{"compound": "TaSi5C6", "space_group": "P3m1", "system": "P atom occupying a C lattice site (site 3 of 6), substitution level 1/24", "method": "PBE", "electronic density of states near the Fermi level (within about 0.4 eV) [states/eV per atom]": 0.195}
{"compound": "ordered W0.75Mo0.25", "space_group": "R-3m", "method": "r2SCAN", "electronic density of states near the Fermi level (within about 0.2 eV) [states/eV per atom]": 0.438, "mean magnitude of the group velocity on the Fermi surface [10⁵ m/s]": 8.075}
{"compound": "alpha-gallium oxide", "space_group": "R-3c", "system": "(0001) facet, slab thickness = 11.2 Å", "observed": "bulk Ga2O3 (α (corundum), R-3c): smallest direct gap 5.3 eV", "method": "HSE06@PBE", "calculated direct gap Eg,dir [eV]": 4.586}
{"compound": "MoReS3Se", "space_group": "Pm", "method": "rVV10", "V/N [Å³/atom]": 19.0}
{"compound": "lead(II) oxide", "space_group": "Pmn21", "system": "2D form, 3-layer-thick film", "observed": "bulk PbO (P4/nmm): smallest direct gap 2.84 eV (300 K, optical absorption)", "method": "LDA", "remark": "doubtful: the k-points may have missed a band edge, or a crossing of bands", "calculated direct gap Eg,dir [eV]": 1.992}
{"compound": "TiMoAl6", "space_group": "C2/m", "method": "PET-OMAD-S (machine-learned potential)", "ΔHf [eV per atom]": -0.35}
{"compound": "3C-aluminum nitride", "observed": "AlN (P63mc): formation enthalpy -318 kJ/mol (298.15 K)", "method": "PBE+D3", "remark": "doubtful: it includes the strain energy of another functional's geometry", "ΔHf [eV per atom]": -1.40}
{"compound": "H-LaBO3", "space_group": "P21/m", "system": "(010) surface, 10.3 Å film", "method": "PBE", "surface energy σ [J/m2]": 0.96}
{"compound": "CoNiGeSi", "space_group": "Pmm2", "method": "PBE", "electronic density of states near the Fermi level (within about 0.2 eV) [states/eV per atom]": 0.516, "mean magnitude of the group velocity on the Fermi surface [10⁵ m/s]": 3.177}
{"compound": "NaZnP", "space_group": "P4/nmm", "method": "PBE+D3(BJ)", "calculated direct gap Eg,dir [eV]": 0.937}
{"compound": "TiVO4", "space_group": "Cmmm", "system": "(010) facet, slab thickness = 6.6 Å", "method": "PBEsol", "remark": "doubtful: it includes the strain energy of another functional's geometry", "surface energy σ [J/m2]": 0.45}
{"compound": "tetrataenite (NiFe)", "system": "(110) facet, slab thickness = 7.0 Å", "method": "EAM (force field)", "surface energy σ [J/m2]": 1.90}
{"compound": "ZrPtSb2Br2", "space_group": "Pm", "system": "2D form, 2-layer-thick film", "method": "rVV10", "remark": "doubtful: the cells may differ in a second way, such as a distortion that only some of them made, so their differences needn't come from the stated change", "electronic density of states near the Fermi level (within about 0.2 eV) [states/eV per atom]": 0.532}
{"compound": "Ti2AlN3", "space_group": "P-1", "system": "neutral Al-site vacancy, supercell of 36 atoms", "method": "PBE", "electronic density of states near the Fermi level (within about 0.4 eV) [states/eV per atom]": 0.247}
{"compound": "WMoSSe3", "space_group": "Cm", "system": "2D form, 2-layer-thick film", "method": "optB88-vdW", "conduction-band effective mass [m_0]": 0.51}
{"compound": "Ge2Sb2Se5", "space_group": "P-3m1", "system": "2D form, 2-layer-thick film", "method": "rSCAN", "VBM depth below vacuum [eV]": 5.07}
{"compound": "Bi2Sb2Se3Te3", "system": "neutral Te-on-Se antisite (next to 1 Bi and 2 Sb) in a sheet, 20-atom cell, from the pure elements", "method": "revTPSS", "remark": "doubtful: it includes the strain energy of another functional's geometry", "defect formation enthalpy ΔHf [eV]": 0.13}
{"compound": "SrAlGe", "space_group": "P-6m2", "system": "(11-20) surface, 8.6 Å film", "method": "r2SCAN+SOC", "work function Φ [eV]": 3.76}
{"compound": "CdCl2-type cadmium bromide", "space_group": "R-3m", "system": "2D form, 3-layer-thick film", "method": "r2SCAN+D3(BJ)", "cleaving energy [J/m2]": 0.20}
{"compound": "ordered Hf0.75Ti0.25O2", "space_group": "P-43m", "system": "neutral Hf-site vacancy, supercell of 24 atoms", "method": "PBE", "total magnetization of the cell [Bohr magnetons]": 0.001, "maximum local spin moment [Bohr magnetons]": 0.000}
{"compound": "ordered InSb0.25P0.75", "space_group": "P-43m", "method": "WC", "V/N [Å³/atom]": 27.4}
{"compound": "ordered Sn0.2Si0.3Ge0.5", "space_group": "Cm", "system": "neutral Ge-site vacancy (site 5 of 5), supercell of 30 atoms", "method": "PBE", "average displacement of first-nearest-neighbor atoms away from the defect site [angstrom]": -0.536, "maximum atomic displacement in the host lattice [angstrom]": 2.282}
{"compound": "lithium chloride", "space_group": "Immm", "system": "S atom occupying a Cl lattice site, 1-in-27 doping, with +1.5% equibiaxial strain parallel to (110)", "method": "PBEsol", "substitution energy [eV]": 3.37}
{"compound": "MnNiSeTe", "space_group": "P3m1", "system": "(11-20) surface, 3.9 Å film", "method": "r2SCAN", "remark": "doubtful", "electronic density of states near the Fermi level (within about 0.2 eV) [states/eV per atom]": 0.576, "spin polarization near the Fermi level [%]": 91.57, "maximum local spin moment [Bohr magnetons]": 4.086}
{"compound": "MgHf2O5", "space_group": "Cmcm", "system": "(001) facet, slab thickness = 10.4 Å", "method": "HSE06@PBE", "calculated E_gap [eV]": 5.16}
{"compound": "ordered Si0.5Ge0.5O2", "space_group": "C2221", "method": "r2SCAN", "remark": "doubtful: it includes the strain energy of another functional's geometry", "ΔE_mix vs. P41212 SiO2 and P41212 GeO2 [meV/atom]": 13.14}
{"compound": "indium monoselenide", "space_group": "R3m", "system": "2D form, 3-layer-thick film", "method": "HSE06@PBE", "VBM depth below vacuum [eV]": 5.82}
{"compound": "tetragonal scheelite bismuth vanadate", "system": "(001) facet, slab thickness = 5.8 Å", "method": "PBE", "CBM depth below vacuum [eV]": 4.41}
{"compound": "SnSi2", "space_group": "I41/amd", "system": "(101) facet, H-terminated 8.0 Å slab", "method": "PET-OMat-S (machine-learned potential)", "surface formation energy with respect to the bulk and H2 molecules [J/m2]": 0.121}
{"compound": "β-AlGaO3", "system": "(100) facet, slab thickness = 17.7 Å", "method": "PBEsol", "CBM depth below vacuum [eV]": 3.94}
{"compound": "Ti2CuAl", "space_group": "Pmmm", "method": "rev-vdW-DF2", "electronic density of states near the Fermi level (within about 0.2 eV) [states/eV per atom]": 0.972, "mean magnitude of the group velocity on the Fermi surface [10⁵ m/s]": 3.136}
{"compound": "Ca3Cu2O4Cl2", "space_group": "I4/mmm", "system": "(101) facet, slab thickness = 11.4 Å", "method": "PBE", "work function Φ [eV]": 5.11}